Simulation summary

Task: estimate the PET-OMat-S (machine-learned potential) result for Al₂BP₃ in P3m1 (under biaxial strain of -2.4% in the (0001) plane).
Answer: mean lattice thermal conductivity at 300 K 38.31 W/(m K), lattice thermal conductivity across the c axis at 300 K 39.84 W/(m K), lattice thermal conductivity along the c axis at 300 K 35.25 W/(m K) and mean lattice thermal conductivity at 300 K with a single isotope of each element 38.51 W/(m K)

Task: estimate the PET-OMat-S (machine-learned potential) result for TiSi2C3 in P3m1 (-0.75% biaxial strain in the (0001) plane).
Answer: mean lattice thermal conductivity at 300 K 104.3 W/(m K), lattice thermal conductivity across the c axis at 300 K 131.1 W/(m K), lattice thermal conductivity along the c axis at 300 K 50.66 W/(m K) and mean lattice thermal conductivity at 300 K with a single isotope of each element 116.2 W/(m K)

Measurements on AlP (F-43m) find a thermal conductivity of 0.9 W/(cm K) (zincblende).
Q: What does PET-OMAD-S (machine-learned potential) give for zinc blende aluminum monophosphide?
A: The mean lattice thermal conductivity at 300 K is 85.72 W/(m K) and the mean lattice thermal conductivity at 300 K with a single isotope of each element is 85.72 W/(m K).

Experimentally, SrCl2 (Fm-3m) has a thermal conductivity of 2.11 W/(m K) (ceramic, 300 K, hot-pressed, impure, corrected for 3 vol% TiO2 opacifier).
Task: estimate the PET-OMAD-S+D3(BJ) (machine-learned potential) result for fluorite-type strontium dichloride.
Answer: mean lattice thermal conductivity at 300 K 3.421 W/(m K) and mean lattice thermal conductivity at 300 K with a single isotope of each element 3.452 W/(m K)

In experiments on unstrained SiO2 (amorphous, vitreous silica), the thermal conductivity is 1.38 W/(m K) (298 K). In experiments on unstrained SiO2 (quartz, P3121), the thermal conductivity is 7.243 W/(m K) (single crystal, in the basal plane, 273 K) and the thermal conductivity is 10 W/(m K) (single crystal, along c, 300 K).
Task: estimate the PBEsol result for β-cristobalite silicon(IV) oxide in I4̄2d (ε_[001] = +1%, uniaxial) (remark: doubtful).
Answer: mean lattice thermal conductivity at 300 K 9.170 W/(m K), lattice thermal conductivity across the c axis at 300 K 9.289 W/(m K), lattice thermal conductivity along the c axis at 300 K 8.932 W/(m K) and mean lattice thermal conductivity at 300 K with a single isotope of each element 9.183 W/(m K)

In experiments on AlAs (F-43m), the thermal conductivity is 84 W/(m K) (bulk, approximate value).
Task: estimate the PET-OMat-S (machine-learned potential) result for zinc-blende AlAs in F-43m.
Answer: mean lattice thermal conductivity at 300 K 72.50 W/(m K) and mean lattice thermal conductivity at 300 K with a single isotope of each element 72.50 W/(m K)

Task: estimate the PET-OMat-S+D3(BJ) (machine-learned potential) result for AlBNP in P3m1 (external pressure of 2 GPa).
Answer: mean lattice thermal conductivity at 300 K 196.2 W/(m K), lattice thermal conductivity across the c axis at 300 K 231.7 W/(m K), lattice thermal conductivity along the c axis at 300 K 125.1 W/(m K) and mean lattice thermal conductivity at 300 K with a single isotope of each element 200.8 W/(m K)

As measured, ZnS (cubic, F-43m) at ambient pressure has a thermal conductivity of 0.27 W/(cm K) (300 K).
Task: estimate the PET-OMAD-S (machine-learned potential) result for zinc blende ZnS in F4̄3m (external pressure of 1.5 GPa).
Answer: mean lattice thermal conductivity at 300 K 45.50 W/(m K) and mean lattice thermal conductivity at 300 K with a single isotope of each element 54.13 W/(m K)

In the lab, CdF2 (Fm-3m) at ambient pressure shows a thermal conductivity of 4.4 W/(m K) (300 K, steady-state longitudinal heat flow).
Task: estimate the PET-OMAD-S+D3(BJ) (machine-learned potential) result for cubic cadmium difluoride (external pressure of 6 GPa).
Answer: mean lattice thermal conductivity at 300 K 7.581 W/(m K) and mean lattice thermal conductivity at 300 K with a single isotope of each element 7.626 W/(m K)

Experiment gives YNiSb (F-43m) a thermal conductivity of 2.3 W/(m K) (300 K, lattice part).
Q: What does PET-OMat-S (machine-learned potential) give for half-Heusler YNiSb?
A: The mean lattice thermal conductivity at 300 K is 8.317 W/(m K) and the mean lattice thermal conductivity at 300 K with a single isotope of each element is 8.554 W/(m K).

Q: What does PBEsol give for rock salt calcium monosulfide (external pressure of 2 GPa)?
A: The mean lattice thermal conductivity at 300 K is 34.77 W/(m K) and the mean lattice thermal conductivity at 300 K with a single isotope of each element is 37.57 W/(m K).

Task: estimate the PET-OMat-S (machine-learned potential) result for Li₂CuSb (lithium copper antimonide) in F4̄3m (ε_[111] = +1%, uniaxial).
Answer: mean lattice thermal conductivity at 300 K 2.396 W/(m K), lattice thermal conductivity across the c axis at 300 K 2.449 W/(m K), lattice thermal conductivity along the c axis at 300 K 2.289 W/(m K) and mean lattice thermal conductivity at 300 K with a single isotope of each element 2.408 W/(m K)